Computed values

According to DFT-PBEsol, hcp Li [P63/mmc] has a V/N of 20.2 Å^3/atom. In the lab, Li (P63/mmc) shows a volume of 21.34 Å³/atom (78 K, diffraction).
According to PET-OMat-S (machine-learned potential), Ga (gallium) [Cmce] (-1% uniaxial deformation along [010]) has a V/N of 20.2 Å^3/atom. As measured, unstrained Ga (Cmce) has a volume of 19.47 Å³/atom (diffraction).
According to DFT-r2SCAN, aluminum tin telluride (AlSnTe2) [P4/mmm] has a V/N of 28.9 Å^3/atom.
At the DFT-PBE level, ZrTi2Mo2N5 [C2/m] (-1% biaxial strain in the (001) plane) shows a V/N of 10.3 Å^3/atom.
At the WC level, CoAg2Cu5 [P3m1] (-2.25% uniaxial strain along [1-100]) shows a V/N of 12.7 Å^3/atom.
According to PET-OMat-S (machine-learned potential), iron cobalt lead silicide (Fe2Co4PbSi) [R-3m] (-1% (0001) biaxial strain) has a V/N of 12.6 Å^3/atom.
At the MACE-MPA-0 (machine-learned potential) level, NbTaCN [Cm] (-1.2% uniaxial deformation along [010]) shows a V/N of 11.0 Å^3/atom.
At the revTPSS level, SnHf2GeO8 [Immm] (+1% (100) biaxial strain) shows a V/N of 11.9 Å^3/atom.
At the PET-OMAD-S (machine-learned potential) level, thortveitite-type indium germanate [C2/m] (at 5 GPa) shows a V/N of 12.6 Å^3/atom. Measurements on In2Ge2O7 (C2/m) at ambient pressure find a volume of 12.73 Å³/atom (300 K, diffraction).
According to DFT-PBE, tantalum vanadium oxide (TaVO5) [I4mm] has a V/N of 17.4 Å^3/atom. In experiments on TaVO5 (Pnma), the volume is 16.19 Å³/atom (diffraction).
At the PET-OMAD-S (machine-learned potential) level, Ni2PdIn3 intermetallic [Cmmm] (at 6 GPa) shows a V/N of 17.1 Å^3/atom.
At the GFN1-xTB (tight binding) level, Si3GeSn2 [Imm2] (+1% uniaxial deformation along [010]) shows a V/N of 25.6 Å^3/atom.